First-principles data

α-SnS
functional: optB88-vdW
theoretical bandgap: 0.97 eV
measured: band gap = 1.08 eV (orthorhombic, single crystal, 300 K, indirect, optical absorption)

GaScN₂ (#156), -1% biaxial strain in the (11-20) plane
functional: PBE
lattice strain perpendicular to the (112̄0) planes: 0.922 %

PdPtGeSi (#6)
functional: PBE
volume per atom: 16.1 Å3/atom

ScB₂Sb₃ (#187)
functional: LDA
remark: doubtful: it includes the strain energy of another functional's geometry
formation enthalpy: 0.47 eV/atom

Mn₃Ge (#194)
functional: MACE-MPA-0 (machine-learned potential)
volume per atom: 11.9 Å3/atom

CaZn4Cu (Cmmm), +1.5% biaxial strain in the (001) plane, other dimensions held
functional: PBE+D3(BJ)
N(E) within ~0.2 eV of E_F: 0.433 states/eV per atom

T2-MgAl2C2 (P-3m1), -2.4% biaxial strain in the (11-20) plane, other dimensions held
functional: LDA
theoretical bandgap: 1.63 eV

PtRu₃ (#221), on the lattice of Fe3Pt
functional: PET-OMat-S (machine-learned potential)
compression modulus: 441 GPa

TiO2-II (Pbcn), +2.4% biaxial strain in the (010) plane
functional: SCAN
theoretical smallest valence-to-conduction band gap at the same k-point: 2.719 eV
measured: unstrained TiO2 (anatase, I41/amd): smallest direct gap = 3.98 eV (experiment quoted from earlier work)

seifertite (SiO2) (Pbcn)
functional: PBEsol
highest zone-center phonon frequency of the computed cell: 903.3 cm^-1

LuFeAl2O6 (R32)
functional: PBE
remark: not the ground state
formation enthalpy: -2.61 eV/atom

Cd₂AsBr (#156), +1% biaxial strain in the (0001) plane
functional: PBEsol
theoretical bandgap: 0.00 eV

LaCsCl₄ (#166), at 3 GPa
functional: PBEsol
lattice parameter a: 4.899 Å
unit-cell edge length c: 25.55 Å
calculated density: 3.879 g/cm^3
average nearest-neighbor distance ⟨d_NN⟩: 2.861 Å
shortest center-to-vertex distance in the Cs coordination polyhedron: 3.231 Å
maximum first-shell bond length around cesium: 3.528 Å

Al₃GaSc₂N₆ (#8), -1% uniaxial strain along [001]
functional: SevenNet-l3i5 (machine-learned potential)
strain energy per atom: 0.720 meV per atom
stress along the uniaxial loading direction (positive for tension): -1.904 GPa

ScInN₂ (#123)
functional: PET-MAD-S 1.6 (machine-learned potential)
c44: 134.7 GPa
Poisson's ratio (Voigt–Reuss–Hill average): 0.236
speed of sound (longitudinal, polycrystalline): 7.469 km/s
polycrystalline transverse sound velocity: 4.390 km/s
Debye temperature (elastic): 633.1 K

Sn₂S₃Se (#44)
functional: PBEsol
electron band mass: 0.37 m_0

PbGe₂ZrTe₅ (#156)
functional: LDA
theoretical bandgap: 0.00 eV

Mn3SnN (R-3m)
functional: PBE
N(E) within ~0.4 eV of E_F: 0.678 states/eV per atom
largest atomic spin magnetic moment: 2.636 Bohr magnetons
measured: Mn3SnN (Pm-3m): ordered moment = 2.5 μB (powder, for Mn, 250 K, neutron diffraction)

MoSeTe (P63mc)
functional: PBE+D3(BJ)
G_Hill: 41.40 GPa
isotropic Young's modulus in the Voigt–Reuss–Hill (VRH) scheme: 98.71 GPa
c11: 159.2 GPa
c12: 34.42 GPa
c13: 15.63 GPa

NbRuSr₂O₆ (#87), +1.5% biaxial strain in the (001) plane
functional: MACE-MPA-0 (machine-learned potential)
volume per atom: 13.3 Å3/atom

NbCoS₄, isolated sheet
functional: HSE06
CBM depth below vacuum: 4.91 eV

PbCsI₃ (#221), on the lattice of CsPbBr3
functional: PBE
compression modulus: 34 GPa
measured: unstrained PbCsI3 (orthorhombic Pnma): bulk modulus = 27.7 GPa (298 K, synchrotron XRD)

Ru₃VZr₂Si₃ (#38), -4.5% uniaxial strain along [100]
functional: LDA
N(E) within ~0.2 eV of E_F: 0.825 states/eV per atom
DOS spin polarization near E_F: 1.96 %

Ni₈Ge₃Si₅ (#6), -2.25% biaxial strain in the (001) plane
functional: PET-OMat-S (machine-learned potential)
volume per atom: 12.5 Å3/atom

Sn₂MgCd₃O₈ (#6)
functional: PBEsol
volume per atom: 12.3 Å3/atom

ZnSiAs2 (R3m)
functional: PBEsol
calculated density: 4.663 g/cm^3
average nearest-neighbor distance ⟨d_NN⟩: 2.362 Å
lattice parameter a: 3.953 Å
unit-cell edge length c: 19.21 Å
mean first-shell distance at the As site: 2.453 Å
measured: ZnSiAs2 (chalcopyrite, I-42d): density = 4.7 g/cm³

Cu₃SbSe₄ (#121), +1% biaxial strain in the (001) plane
functional: PBEsol
N(E) within ~0.2 eV of E_F: 0.332 states/eV per atom
strain energy per atom: 0.899 meV per atom
half-trace of the in-plane stress tensor (compression negative): 0.650 GPa

δ-MoN (#186), +1.2% biaxial strain in the (0001) plane
functional: r2SCAN
N(E) within ~0.4 eV of E_F: 0.371 states/eV per atom

Ni₅PtCoMn (#47), -1.5% biaxial strain in the (001) plane, other dimensions held
functional: PET-OMat-S (machine-learned potential)
strain energy per atom: 7.205 meV per atom
half-trace of the in-plane stress tensor (compression negative): -6.703 GPa

MnCd4S5 (P3m1)
functional: PBE
electron band mass: 0.11 m_0

CuLaS₂ (#14), at 16 GPa
functional: PBEsol
volume per atom: 16.9 Å3/atom
measured: CuLaS2 (P21/c) at ambient pressure: volume = 20.70 Å³/atom (diffraction)

GePb₆C₇ (#160)
functional: optB88-vdW
formation enthalpy: 1.24 eV/atom